DFT results

Crystal & Space group & System & experimental value & Method & Result \\
\hline
tetragonal BiLaOSe$_2$ & P4/nmm & - & - & hybrid DFT (HSE06) & calculated electronic band gap 1.05 eV \\
tetragonal strontium calcium tungsten oxide (Sr$_2$CaWO$_6$) & I4/m & - & Sr2CaWO6 (P21/c): volume = 13.84 Å³/atom (293 K, diffraction) & DFT (r2SCAN) & volume 13.8 Å³/atom \\
cubic cesium tantalum telluride (Cs$_3$TaTe$_4$) & I$\bar{4}$3m & - & - & DFT (PBE) & calculated electronic band gap 1.57 eV \\
orthorhombic platinum tin selenide (PtSnSe) & Pmn2$_1$ & - & - & DFT (PBE) & calculated electronic band gap 0.00 eV \\
hexagonal scandium cobalt antimonide (Sc$_6$CoSb$_2$) & P$\bar{6}$2m & - & - & DFT (PBE) & calculated electronic band gap 0.00 eV \\
cubic Li-Sc-Rh compound LiScRh$_2$ & Fm$\bar{3}$m & - & - & DFT (PBE) & ΔE$_f$ -0.58 eV atom⁻¹ \\
rhombohedral calcium ferrite (CaFe$_2$O$_4$) & R$\bar{3}$m & - & - & DFT (r2SCAN) & volume 12.3 Å³/atom \\
CsGdZnTe3 & Cmcm & - & volume = 35.98 Å³/atom (153 K, diffraction) & DFT (r2SCAN) & volume 37.4 Å³/atom \\
monoclinic barium indium nitride (Ba$_3$InN) & C2/m & - & - & r²SCAN+rVV10 & site magnetic moment (max.) 0.54 Bohr magnetons; J$_s$ 0.00 T; absolute value of the spin polarization at E$_F$ 0.0 %; lowest energy among non-FM spin configurations, referenced to FM -102.8 meV per magnetic atom \\
YPd3B & Pm-3m & (111) surface & - & DFT (r2SCAN) & surface energy σ 1.29 J m-2 \\
monoclinic CuF$_2$O$_3$W & Cc & - & - & DFT (r2SCAN) & volumetric mass density 6.23 g/cm3; energy relative to competing phases 29 meV per atom; atomization energy per atom 5.26 eV atom⁻¹ \\
monoclinic rubidium copper chloride (Rb$_3$CuCl$_5$) & C2/c & - & - & hybrid DFT (HSE06) & electronic band gap at the HSE06 level 1.89 eV \\